Computed values

HSEsol run on silver bismuth ditelluride (R-3m) finished: average volume per atom = 28.3 Å3/atom [experiment: AgBiTe2 (P-3m1): volume = 29.89 Å³/atom (diffraction)]
DFT-r2SCAN run on thiospinel Ni2CoS4 (Fd-3m) finished: average volume per atom = 15.3 Å3/atom
DFT-r2SCAN run on ThIrPd (I4/mmm) finished: average volume per atom = 20.6 Å3/atom
HSEsol run on NaAgCl4 (P21/c) finished: average volume per atom = 25.6 Å3/atom